First-principles data

| Crystal | Symmetry | Case | Method | Remark | Result | measured |
|---|---|---|---|---|---|---|
| ZrCaTeO6 | P-31c, No. 163 | - | r2SCAN meta-GGA | - | hole mass (in the ab plane) 6.2 m_e; hole mass (along c) 7.5 m_e | - |
| SnK2Cl4F2 | C2/m, No. 12 | - | r2SCAN+rVV10 | - | electron mass (along b) 0.55 m_e; electron mass (normal to the ab plane) 0.67 m_e; electron mass (along a) 1.3 m_e | - |
| Ca5Cu3 | I4/mcm | - | r2SCAN meta-GGA | - | bulk modulus 33 GPa | - |
| La-Ag-Al compound La2Ag2Al3 | C2/m, No. 12 | - | r2SCAN meta-GGA | - | states at the Fermi level 0.56 per eV per atom | - |
| Pt12AgSb3 (platinum silver antimonide) | P4/mmm, No. 123 | - | r2SCAN meta-GGA | - | energy of formation -0.14 eV/atom | - |
| Rb3Sc2US6 (rubidium scandium uranium sulfide) | C2/m, No. 12 | - | r2SCAN+rVV10 | - | electrons per atom (filled shells, S 3p) 4.9; band centre from the valence band top (filled shells, S 3p) -3.73 eV | - |
| ordered Sr0.5Ca0.5S | R-3m, No. 166 | - | r2SCAN+rVV10 | - | gap slope with pressure -37.8 meV/GPa; calculated gap slope with log volume 2.21 eV; calculated least direct gap slope with log volume 1.82 eV; hydrostatic bulk modulus 58.4 GPa | - |
| Nd-Ag-Sn compound Nd3Ag4Sn4 | Immm, No. 71 | - | r2SCAN meta-GGA | - | wavelength (dip in reflectance) 630 nm; reflectance (dip in reflectance) 47 % | - |
| Na2CaPd2O6 | C2/m | - | r2SCAN meta-GGA | - | mean electron mass 2.40 m_e | - |
| C8H5N5 | P-1 | - | r2SCAN+rVV10 | - | volume 11.1 Å³/atom | volume 11.91 Å³/atom (293 K, diffraction) |
| Cs4P2Se9 | C2/c, No. 15 | - | r2SCAN+rVV10 | - | field gradient Vzz (P) 3.44 ×10²¹ V/m²; field gradient's asymmetry (P) 0.44 | - |
| Y2O2Te | P6_3/mmc, No. 194 | - | r2SCAN meta-GGA | - | field gradient Vzz (Y) -2.01 ×10²¹ V/m²; field gradient's asymmetry (Y) 0.00; field gradient Vzz (O) -2.20 ×10²¹ V/m²; field gradient's asymmetry (O) 0.00; quadrupole coupling size (O) 1.36 MHz; highest NQR line (O) 0.408 MHz | - |
| Ca-Sc-Pd-Pt compound CaScPdPt | F-43m, No. 216 | - | r2SCAN meta-GGA | - | energy of formation -0.92 eV/atom | - |
| CrLa6Ge2Se14 | P1, No. 1 | - | r2SCAN+rVV10 | - | effective density of valence states at 300 K 2.1e+20 per cm³; distance to the next valence band of its spin 0.93 eV; distance to the valence top of the other spin 1.09 eV | - |
| CdSe (cadmium selenide) | Pm-3n, No. 223 | - | r2SCAN+rVV10 | - | mean electron mass 0.13 m_e | CdSe (P63mc): electron mass 0.13 m_e (at Γ) |
| La2Ag3Ga5 | Ibam | - | r2SCAN meta-GGA | - | unscreened plasma energy of free electrons 3.79 eV; least unscreened plasma energy over polarisations 3.42 eV; lowest plasmon 12.55 eV; plasmonic quality −ε1/ε2 at 633 nm 0.18; sunlight absorbed by an opaque piece 39 %; daylight through a 10 nm film 27 % | - |
| Zr-Co-Pd compound Zr5Co2Pd2 | Cmce, No. 64 | - | r2SCAN meta-GGA | - | net moment 0.00 μB/atom | - |
| RuPtAl2 | Fm-3m | - | r2SCAN meta-GGA | metallic, and in good metals electrons carry most of the heat | electronic thermal conductivity by Wiedemann Franz at 300 K (PBEsol) 140 W/(m K); bulk over shear modulus 1.93; longitudinal sound speed 5.91 km/s; transverse sound speed 3.27 km/s; mean sound speed 3.65 km/s; Debye temperature 455 K; minimum lattice thermal conductivity 1.2 W/(m K) | - |
| Ag-Zn-Ga compound Ag3Zn8Ga2 | R-3m, No. 166 | - | r2SCAN meta-GGA | - | electrons per atom (filled shells, Ag 4d) 9.8; band centre from the Fermi level (filled shells, Ag 4d) -5.25 eV; electrons per atom (filled shells, Zn 3d) 10; band centre from the Fermi level (filled shells, Zn 3d) -8.02 eV; electrons per atom (filled shells, Ga 4s) 1.6; band centre from the Fermi level (filled shells, Ga 4s) -6.14 eV | - |
| VMo2Ir3 | Pmmm | - | r2SCAN meta-GGA | - | mean Bader charge (V) 1.17 e; mean Bader charge (Mo) 0.85 e; mean Bader charge (Ir) -0.95 e | - |
| Mg-Ni-Cu compound Mg4Ni3Cu | P4/mmm, No. 123 | - | r2SCAN meta-GGA | - | mean Bader charge (Mg) 1.56 e; mean Bader charge (Ni) -1.61 e; mean Bader charge (Cu) -1.40 e | - |
| C6H8O6 | P2_1, No. 4 | - | r2SCAN with spin–orbit coupling | - | valence spin splitting 0.00 meV; conduction spin splitting 0.00 meV | - |
| Sc-Pt-Ag compound Sc4Pt3Ag | R-3m, No. 166 | - | r2SCAN meta-GGA | - | absorption of a small sphere in water (400 to 700 nm) 30 μm²/μm³; absorption of a small sphere in water (700 to 1350 nm) 6.1 μm²/μm³ | - |
| BaHfOS2 | P4/mmm | - | HSE06 hybrid DFT | - | calculated band gap 2.03 eV | - |
| C13H10O4 | P-1, No. 2 | - | r2SCAN+rVV10 shifted to the HSE06 gap | - | refractive index at 589 nm (at 42° from b) 1.52; refractive index at 589 nm (at 23° from a) 1.91; refractive index at 589 nm (at 42° from c) 2.68 | - |
| ZrAsTe | Immm, No. 71 | - | r2SCAN meta-GGA | - | mean Bader charge (Zr) 1.69 e; mean Bader charge (As) -0.86 e; mean Bader charge (Te) -0.83 e | - |
| Ta-Co-Ru compound Ta3CoRu2 | Cmmm, No. 65 | ruthenium-99 Mössbauer spectra | r2SCAN meta-GGA | - | mean isomer shift against Ru metal 0.03 mm/s | - |
| Sc-Ru-Pt-In compound Sc4Ru2PtIn | R-3m, No. 166 | - | r2SCAN meta-GGA | - | volume 17.9 Å³/atom | - |
| C14H13N3OS | P-1 | - | r2SCAN+rVV10 | - | hole mass (at 8° from b) 13 m_e | - |
| V-Cr-Mn compound VCrMn | I4mm, No. 107 | - | r2SCAN meta-GGA | - | energy of formation -0.12 eV/atom | - |
| Sc-Zr-In compound Sc5ZrIn2 | Pbam, No. 55 | - | r2SCAN meta-GGA | - | net moment 0.55 μB/atom | - |
| Ba-Pt-Zn-Sn compound Ba2Pt4Zn3Sn | P-4m2, No. 115 | - | r2SCAN meta-GGA | - | states at Fermi level with spin-orbit coupling 0.43 per eV per atom | - |